Calculated properties

PBEsol predicts that monoclinic Sn₂ZnO₃ (tin zinc oxide) [C2/m] (+3% biaxial strain in the (001) plane) has an average volume per atom of 16.9 Å³/atom. PBEsol predicts that tetragonal K₂Zn₆O₇ (potassium zinc oxide) [P4₂/mnm] has an average volume per atom of 13.0 Å³/atom. In experiments on K2Zn6O7 (P42nm), the volume is 13.20 Å³/atom (diffraction).